Computed values

InBAsSb (No. 160)
functional: GGA-PBE
bulk elastic modulus: 61 GPa

Mo3Ga (No. 65)
functional: GGA-PBE
volume per atom: 15.6 Å³ per atom
observed: Mo3Ga (Pm-3n): volume = 15.06 Å³/atom (30 K, diffraction)

PrCoB3C (No. 55)
functional: GGA-PBE
volume per atom: 10.2 Å³ per atom

ordered In0.5Al0.5P0.25As0.75 (No. 8), ε_[010] = -2.4%, uniaxial
functional: GGA-PBEsol
lattice parameter a: 13.71 angstrom
lattice constant b: 4.012 angstrom
c-axis length: 7.194 angstrom
crystallographic density Dx: 4.588 g/cm3
average nearest-neighbor distance ⟨dNN⟩: 2.459 angstrom
shortest P–X distance (X in the first shell): 2.395 angstrom

silicon-II
functional: GGA-PBE
volume per atom: 15.4 Å³ per atom
observed: Si (Fd-3m): volume = 20.02 Å³/atom (300 K, diffraction)

Ga2SbCl (No. 187)
functional: rev-vdW-DF2
volume per atom: 28.4 Å³ per atom

CoFePtNi9 (P4mm)
functional: GGA-PBEsol
density of states N(E) averaged over approximately EF ± 0.4 eV: 1.258 states/eV per atom
spin polarization P close to the Fermi level: -62.05 %
largest local magnetic moment (spin contribution): 2.822 Bohr magnetons

MgCo4O5 (No. 156)
functional: PBE+U
lattice parameter a: 3.285 angstrom
c-axis length: 26.18 angstrom

Sn2Si4C5Ge (P3m1)
functional: rev-vdW-DF2
volume per atom: 14.0 Å³ per atom

GeSb2Se4, sheet
functional: GGA-PBE
remark: doubtful
vacuum work function: 4.83 eV

half-Heusler ScNiBi
functional: GGA-PBEsol
bulk elastic modulus: 101 GPa

scandium(III) telluride, 2D sheet, +2% uniaxial strain along the shortest lattice vector, other dimensions fixed
functional: GGA-PBE
lowest optical phonon frequency at Γ (imaginary shown as negative): 44.31 cm^-1